When TaPt2 (Immm) (at 6 GPa) is calculated with DFT (PBEsol) (remark: without LO-TO splitting), the highest phonon wavenumber at q = 0 (without LO–TO splitting) is 180 cm-1.
We ran rVV10 on trigonal Hf2ZrSeTe5 (P3m1) (at 8 GPa) (remark: without LO-TO splitting) and found that its highest phonon wavenumber at q = 0 (without LO–TO splitting) is 245 cm-1.
We ran DFT (PBEsol) on hexagonal HfZrVN3 (P-6m2) (remark: without LO-TO splitting) and found that its highest phonon wavenumber at q = 0 (without LO–TO splitting) is 654 cm-1.
When orthorhombic Ca3SeC3 (Cmmm) (+0.5% uniaxial strain along [010]) is calculated with PET-MAD-S 1.6+D3(BJ) (machine-learned potential) (remark: without LO-TO splitting), the highest phonon wavenumber at q = 0 (without LO–TO splitting) is 1692 cm-1.
When zinc-blende CdS (F-43m) (+4.5% shear strain between [110] and [001]) is calculated with r2SCAN meta-GGA (remark: without LO-TO splitting), the highest phonon wavenumber at q = 0 (without LO–TO splitting) is 230 cm-1. Experiment gives CdS (F-43m) a highest zone-centre phonon of 246 cm⁻¹ (film, 4.1 nm, 100 K, in situ resonant Raman).
When cubic PdGaAl (F-43m) is calculated with SevenNet-0 (machine-learned potential) (remark: without LO-TO splitting), the highest phonon wavenumber at q = 0 (without LO–TO splitting) is 227 cm-1.
When orthorhombic Sc2Co2MnFeGe4 (C222) is calculated with r2SCAN meta-GGA (remark: not the ground state; without LO-TO splitting), the highest phonon wavenumber at q = 0 (without LO–TO splitting) is 318 cm-1.
We ran PET-OMat-S (machine-learned potential) on CaPtAl2 (R3m) (remark: without LO-TO splitting) and found that its highest phonon wavenumber at q = 0 (without LO–TO splitting) is 337 cm-1.
We ran SevenNet-l3i5 (machine-learned potential) on rhombohedral CdPtF6 (R-3) (remark: without LO-TO splitting) and found that its highest phonon wavenumber at q = 0 (without LO–TO splitting) is 572 cm-1.
We ran MACE-MPA-0 (machine-learned potential) on tetragonal BaZrCu (P4/nmm) (remark: doubtful: it relaxed to a cell whose proportions differ from the given one's by over 8%; without LO-TO splitting) and found that its highest phonon wavenumber at q = 0 (without LO–TO splitting) is 147 cm-1.
When monoclinic HfTi4Mn (C2/m) (-2.4% biaxial strain in the (001) plane) is calculated with DFT (PBEsol) (remark: without LO-TO splitting), the highest phonon wavenumber at q = 0 (without LO–TO splitting) is 300 cm-1.
We ran DFT (PBEsol) on ZrVC (Cmmm) (remark: without LO-TO splitting) and found that its highest phonon wavenumber at q = 0 (without LO–TO splitting) is 679 cm-1.
We ran DFT-LDA on trigonal IrTeI (P3m1) (remark: without LO-TO splitting) and found that its highest phonon wavenumber at q = 0 (without LO–TO splitting) is 198 cm-1.
When trigonal NaCaInF6 (P3) is calculated with r2SCAN meta-GGA (remark: without LO-TO splitting), the highest phonon wavenumber at q = 0 (without LO–TO splitting) is 441 cm-1.
When tetragonal BeZn3Te4 (P-4m2) (+2.4% biaxial strain in the (100) plane) is calculated with DFT (PBEsol) (remark: without LO-TO splitting), the highest phonon wavenumber at q = 0 (without LO–TO splitting) is 446 cm-1.
When tetragonal Ag5InF8 (I-4) is calculated with DFT (PBEsol) (remark: without LO-TO splitting), the highest phonon wavenumber at q = 0 (without LO–TO splitting) is 403 cm-1.